Calculated properties

HSE06 predicts that chalcopyrite CdSiAs2 [I-42d] (under biaxial strain of -2.25% in the (100) plane, other dimensions fixed) has an average nearest-neighbour interatomic distance of 2.399 angstrom, a shortest Si nearest-neighbour distance of 2.327 angstrom and a longest Si bond length in the first coordination shell of 2.332 angstrom.

r²SCAN predicts that BaCaMnCoO5 [I4/mmm] (+1% uniaxial strain along [001]) has a N(E) within ~0.4 eV of EF of 0.216 states/eV per atom, a spin polarization P close to the Fermi level of -59.90 %, a largest single-site spin moment (m_max) of 3.338 Bohr magnetons, a total energy per atom referenced to zero strain of -0.007 meV per atom and a uniaxial stress σ (positive in tension) of 0.241 GPa.

SCAN predicts that LaPdGa2Si [I4mm] has a N(E) within ~0.2 eV of EF of 0.300 states/eV per atom.

SevenNet-0 (machine-learned potential) predicts that LaY4AlO9 [Cm] (remark: without LO-TO splitting) has an ω_max(Γ) of 791 cm⁻¹.

MACE-MPA-0 (machine-learned potential) gives SbAlPAs [Cm] a K0 of 38 GPa.

MS1 gives MoP2 [C2/m] a volume of 14.5 Å^3/atom.

GGA-PBEsol gives Fe5B2Si [I4/mcm] (under 9 GPa) a lattice parameter along the a axis of 5.416 angstrom, a c-axis lattice parameter of 9.957 angstrom, a ρ_calc of 7.479 g cm⁻³, an average nearest-neighbour interatomic distance of 2.075 angstrom, a shortest Fe nearest-neighbour distance of 2.091 angstrom and a longest Fe bond length in the first coordination shell of 2.147 angstrom. Experiment gives Fe5B2Si (Cr5B3 type, I4/mcm) at ambient pressure a = 5.54, c = 10.32 Å.

PET-OMat-S (machine-learned potential) gives Au2SnBi [P-6m2] a volume of 25.3 Å^3/atom.

GLLB-SC gives K2PdHg2Cl8 [C2/m] ((100) biaxial strain, ε = +3%) a calculated band gap of 3.49 eV.

PET-MAD-S 1.6 (machine-learned potential) gives ordered In0.75Al0.25P0.5As0.5 [P3m1] a K0 of 64 GPa.

GGA-PBEsol gives ordered Mg0.4Hg0.6S [I-4m2] a volume of 24.2 Å^3/atom.

r²SCAN gives Zr3As4 [I-43d] a volume of 19.5 Å^3/atom.

GGA-PBEsol predicts that Na3TaF8 [C2/c] has a volume of 12.4 Å^3/atom. Experiment gives it a volume of 12.42 Å³/atom (diffraction).

HSE06 gives Pt5Zn3 [Pbam] a N(E) within ~0.4 eV of EF of 0.384 states/eV per atom.

GGA-PBEsol predicts that Mg2AlTaO6 [R3] (remark: without LO-TO splitting) has an ω_max(Γ) of 805 cm⁻¹.

LDA predicts that Ca2AuO2Cl [R-3m] ((0001) biaxial strain, ε = -2%) has a directionally averaged hole effective mass (harmonic mean) of 0.673 m_0, a total energy per atom referenced to zero strain of 6.152 meV per atom and an average of the two in-plane principal stresses (tension taken as positive) of -2.833 GPa.

GGA-PBEsol gives Au9CuAg2 [Cmmm] (under 8 GPa) a volume of 15.8 Å^3/atom.

r²SCAN gives Cu5RuAl6 [Cmmm] a K0 of 150 GPa.

SevenNet-0+D3(BJ) (machine-learned potential) predicts that ordered Mg0.2Hg0.8S [P63mc] has a Debye characteristic temperature from elastic data of 149.7 K.

HSE06 gives Co [Cmcm] (ferromagnetic order) a N(E) within ~0.4 eV of EF of 0.334 states/eV per atom, a spin polarization P close to the Fermi level of -39.55 % and a largest single-site spin moment (m_max) of 2.122 Bohr magnetons. Experimentally, Co (phase not stated) has an ordered moment of 1.71 μB (for Co, spin moment, 3d plus 4s, neutron diffraction).

DD-r2SCANH predicts that CsI3 [R-3m] has a calculated band gap of 4.26 eV. Experimentally, CsI3 (Pnma) has a band gap of 1.79 eV (single crystal).

LDA gives CuH [P63mc] a directionally averaged hole effective mass (harmonic mean) of 0.440 m_0.

HSE06 gives Pb4SSe2Te [R3m] (R3m order with 30% unlike pairs) a volume of 29.9 Å^3/atom.

GLLB-SC gives ordered Cd0.5Mg0.375Zn0.125S0.25Te0.75 [Cm] (+4.5% shear, axes [010] and [100]) a directionally averaged hole effective mass (harmonic mean) of 0.359 m_0.

r²SCAN gives PbZn5Se4Te2 [P3m1] a calculated smallest direct gap of 0.701 eV.

GGA-PBEsol predicts that Fe5RhPt2 [P3m1] has a N(E) within ~0.2 eV of EF of 1.471 states/eV per atom, a spin polarization P close to the Fermi level of -40.13 % and a largest single-site spin moment (m_max) of 2.786 Bohr magnetons.

r²SCAN predicts that MnB2 [R-3m] has a ρ_calc of 5.643 g cm⁻³, an average nearest-neighbour interatomic distance of 1.854 angstrom, a lattice parameter along the a axis of 2.930 angstrom, a c-axis lattice parameter of 18.18 angstrom and a mean distance between the manganese site and the 10 closest atoms of 2.146 angstrom. In the lab, MnB2 (P6/mmm) shows a density of 5.344 g/cm³ (X-ray).

MGGAC gives AuSbO2 [C2/m] a calculated band gap of 1.88 eV.

r²SCAN predicts that Ni8SbP2 [C2/m] has a ΔEf of -0.33 eV atom⁻¹.

GGA-PBEsol predicts that MgCd3Zn2S6 [P3m1] (cell parameters taken from MgCd3Zn2Se6) has a calculated band gap of 1.04 eV.

GGA-PBEsol predicts that Sr2Sn [Pnma] (remark: doubtful: the gap is so narrow that the bands may be crossed or inverted) has a calculated smallest direct gap of 0.084 eV.

PET-OMat-S (machine-learned potential) gives HfTiAg3 [P4mm] a ΔEf of -0.03 eV atom⁻¹.